Sc2SiSe (R-3m) was studied in optB88-vdW (remark: doubtful: it includes the strain energy of another functional's geometry), where its formation energy per atom equals -1.29 eV per atom.
Ca8Ni3Pb (Pm) was studied in PET-OMat-S (machine-learned potential), where its formation energy per atom equals -0.15 eV per atom.
Within r2SCAN, Cu3Pt (Pmm2) is found to have a formation energy per atom of -0.11 eV per atom. In experiments on Cu3Pt (Pm-3m), the formation enthalpy is -43.19 kJ/mol (powder, direct synthesis calorimetry).
BaPtSi (P213) was studied in PBEsol, where its formation energy per atom equals -0.99 eV per atom.
Within TM, Ni3Pt2Mn (Pmmm) (remark: doubtful: it includes the strain energy of another functional's geometry) is found to have a formation energy per atom of -0.11 eV per atom.
Zn3MgS2Se2 (R3m) was studied in r2SCAN, where its formation energy per atom equals -1.07 eV per atom.
NiCaO (P4_2/mmc) was studied in HSE06, where its formation energy per atom equals -1.59 eV per atom.
Zn2CdS3 (Cmc21) was studied in MS-B86bl (remark: doubtful: it includes the strain energy of another functional's geometry), where its formation energy per atom equals -0.66 eV per atom.
Within LDA, C7H6P2 (P2_1) (remark: doubtful: it includes the strain energy of another functional's geometry) is found to have a formation energy per atom of 0.09 eV per atom.
AlKFr2Cl6 (Fm-3m) was studied in SCAN, where its formation energy per atom equals -2.13 eV per atom.
Within r2SCAN+D3(BJ), C7H5BrO2 (P2_1) is found to have a formation energy per atom of -0.25 eV per atom.
Within PET-OMat-S (machine-learned potential), AlAs2GaN4 (I-4) is found to have a formation energy per atom of 0.15 eV per atom.
Within PET-OMat-S (machine-learned potential), Mn2PbN3 (Cmcm) is found to have a formation energy per atom of 0.03 eV per atom.
Within LDA, TiTaFeCo (F-43m) is found to have a formation energy per atom of -0.32 eV per atom.
Within LDA, In4AuAgLa2 (Amm2) (remark: doubtful: it includes the strain energy of another functional's geometry) is found to have a formation energy per atom of -0.54 eV per atom.
Within r2SCAN+SOC, InSnCu2 (P-3m1) (P-3m1 order with 75% unlike pairs) (remark: doubtful: it includes the strain energy of another functional's geometry) is found to have a formation energy per atom of 0.00 eV per atom.
MoBaSe3 (Pm-3m) was studied in PBEsol, where its formation energy per atom equals -0.87 eV per atom.
MgCs2Ge (Cmcm) was studied in PBEsol+D3(BJ) (remark: doubtful: it includes the strain energy of another functional's geometry), where its formation energy per atom equals -0.10 eV per atom.
Pd2S3 (R-3) was studied in r2SCAN, where its formation energy per atom equals -0.27 eV per atom.
Within HSE06, ZrRb2Br5Cl (I4mm) is found to have a formation energy per atom of -1.89 eV per atom.
Within AM05, KSrBi (P4/nmm) is found to have a formation energy per atom of -0.72 eV per atom.
Within PBEsol, In7AuBa2 (P-4m2) is found to have a formation energy per atom of -0.43 eV per atom.
Within MACE-MPA-0 (machine-learned potential), Al8Ni2Rh3AgIr2 (Amm2) is found to have a formation energy per atom of -0.79 eV per atom.
Within optB88-vdW, NaHSe (sodium hydrogen selenide) (Ama2) is found to have a formation energy per atom of -0.70 eV per atom. In the lab, NaHSe (II, R-3m) shows a formation enthalpy of -27.8 kcal/mol.